Computed values

According to PBEsol, a two-dimensional crystal of Mo1 S4 W1 (uniaxial strain of +1.6% parallel to the shortest primitive vector) has an ionization potential (IP) of 5.88 eV.
According to HSE06@PBE, Ag1 Al1 Cd2 S4 [No. 31] (+3% (001) biaxial strain) has a calculated band gap of 2.56 eV.
According to LDA, 4H-Ge [P63/mmc] (remark: without LO-TO splitting) has a highest-frequency Γ mode without LO–TO splitting of 296 cm⁻¹. When Ge (diamond cubic, Fd-3m) is measured, the highest zone-centre phonon is 300.5 cm⁻¹ (300 K, micro-Raman spectroscopy).
According to PET-OMAD-S (machine-learned potential), N8 Pb1 Si5 [No. 6] has a Hill shear modulus of 93.09 GPa, a Hill-averaged Young's modulus of 235.2 GPa, a Poisson's ratio (Voigt–Reuss–Hill average) of 0.263, an aggregate compressional wave velocity VP of 7.777 km s⁻¹, a shear sound speed (polycrystalline) of 4.410 km s⁻¹ and an elastic-constant Debye temperature TD of 648.8 K.
According to HSE06@PBE, Cl6 Mg2 Zn1 [No. 12] (+1% (001) biaxial strain) has a calculated band gap of 6.01 eV.
According to PBE+D3(BJ), As4S3Te3 [P2/m] (remark: without LO-TO splitting) has a highest-frequency Γ mode without LO–TO splitting of 280 cm⁻¹.
At the PBE level, alpha-elemental tin [No. 227] shows a bulk modulus K of 36 GPa. Experiment gives Sn (Fd-3m) a bulk modulus of 43 GPa (diamond cubic (alpha)).
At the HSE06@PBE level, Al1 B1 N1 P1 [No. 187] (under 4 GPa) shows a calculated Eg^dir of 1.166 eV.
According to r2SCAN, HfNb3O8 [Immm] (-0.8% biaxial strain in the (001) plane) has a longest center-to-vertex distance in the Nb coordination polyhedron of 2.141 Å and a strain along the (001) plane normal of 0.343 %.
According to PBEsol, hexagonal zinc monosulfide (+0.5% uniaxial deformation along [0001]) has an energy relative to the unstrained structure of 0.091 meV atom⁻¹ and a uniaxial stress (tension positive) of 0.613 GPa.
At the PET-MAD-S 1.6 (machine-learned potential) level, GaSb (gallium(III) antimonide) [No. 166] (under 2 GPa) shows a mean atomic volume of 28.0 Å³/atom.
According to PBE+D3(BJ), PbZnI4 [P3m1] (on the lattice of PbCdI4) has an average nearest-neighbor distance ⟨dNN⟩ of 3.083 Å and a mean distance between the zinc site and the 6 closest atoms of 2.947 Å.
According to PBEsol, Hf2AgCd [P4mm] (+1.5% biaxial strain in the (001) plane) has a calculated band gap of 0.00 eV.
At the PW91 level, alpha-stannous selenide (-0.8% (100) biaxial strain) shows a calculated band gap of 0.47 eV. Measurements on unstrained SnSe (Pnma) find a band gap of 0.9 eV (indirect).
According to MACE-MPA-0 (machine-learned potential), 4H-carborundum [No. 186] (+2% uniaxial deformation along [11-20]) has a mean atomic volume of 10.7 Å³/atom. Experiment gives unstrained SiC (R3m) a volume of 10.33 Å³/atom (diffraction).
At the r2SCAN level, In2 P1 Sb1 [No. 156] (ordered P3m1 structure with 12% unlike-atom pairs) shows a theoretical density of 5.236 g/cm³, an average nearest-neighbor distance ⟨dNN⟩ of 2.662 Å, a lattice parameter a of 4.396 Å and a c lattice constant of 28.98 Å.
According to optB88-vdW, Re2WTaTe8 [Pm] has a mean atomic volume of 27.4 Å³/atom.
According to SevenNet-0 (machine-learned potential), TiSiO4 (titanium orthosilicate) [No. 113] has a mean atomic volume of 9.3 Å³/atom.
At the PBEsol level, Cd1 Mg3 O4 [No. 221] (-2% (001) biaxial strain) shows an average electron effective mass of 0.26 mₑ.
At the PBEsol level, Mg2SSe [P-4m2] shows a calculated Eg^dir of 2.707 eV.
According to PBE, B20 nickel monosilicide [No. 198] (+2% uniaxial deformation along [001]) has a mean atomic volume of 11.6 Å³/atom. In the lab, unstrained NiSi (Pnma) shows a volume of 12.15 Å³/atom (diffraction).
According to PBEsol, K2TaNbO6 [Pm] has a lattice parameter a of 4.004 Å, a length of lattice vector b of 3.976 Å, a c lattice constant of 8.000 Å, a theoretical density of 5.843 g/cm³, an average nearest-neighbor distance ⟨dNN⟩ of 2.100 Å and a cell angle beta (conventional cell) of 90.07 deg.
At the rev-vdW-DF2 level, C1 Hf3 N2 [No. 71] shows a DOS near EF (about ±0.2 eV) of 0.263 states/eV per atom.
At the revTPSS level, Ge1 O8 Si2 Sn1 [No. 156] shows an average electron effective mass of 0.58 mₑ.
At the PBEsol level, MnS (manganous sulfide) [No. 186] (under 2 GPa) (remark: doubtful) shows a mean atomic volume of 12.6 Å³/atom. In experiments on MnS (F-43m) at ambient pressure, the volume is 21.95 Å³/atom (diffraction).
At the PBE0@PBE level, Ga1 In1 N2 [No. 31] shows a calculated band gap of 1.95 eV. When In0.5Ga0.5N (alloy, wurtzite, P63mc) is measured, the band gap is 1.75 eV (film, 295 K, optical absorption).
At the GFN1-xTB (tight binding) level, As2 Ga3 P1 [No. 156] shows a c44 of 28.28 GPa, a Poisson's ratio (Voigt–Reuss–Hill average) of 0.281, a HV (empirical estimate) of 4.699 GPa, an aggregate compressional wave velocity VP of 4.715 km s⁻¹, a shear sound speed (polycrystalline) of 2.601 km s⁻¹ and an elastic-constant Debye temperature TD of 301.4 K.
At the LDA level, C2 Hf1 N2 Zr3 [No. 8] (-4.5% (001) biaxial strain) shows a longest center-to-vertex distance in the C coordination polyhedron of 2.306 Å and a strain along the (001) plane normal of 2.724 %.
According to optB88-vdW, Br4 Cd1 Sn1 [No. 12] (remark: doubtful: it includes the strain energy of another functional's geometry) has an E_form of -1.10 eV atom⁻¹.
At the PBEsol level, Mo2 N4 Ta1 W1 [No. 156] shows an E_form of -0.70 eV atom⁻¹.
At the PBEsol level, MgCdZn4O6 [P3m1] (+0.5% uniaxial strain along [1-100]) shows an energy relative to the unstrained structure of 0.090 meV atom⁻¹ and a uniaxial stress (tension positive) of 0.499 GPa.
At the PBE level, Al1 Ga1 In2 O6 [No. 146] (-1.6% (0001) biaxial strain) shows an energy relative to the unstrained structure of 7.311 meV atom⁻¹ and an average of the two in-plane principal stresses (tension taken as positive) of -6.325 GPa.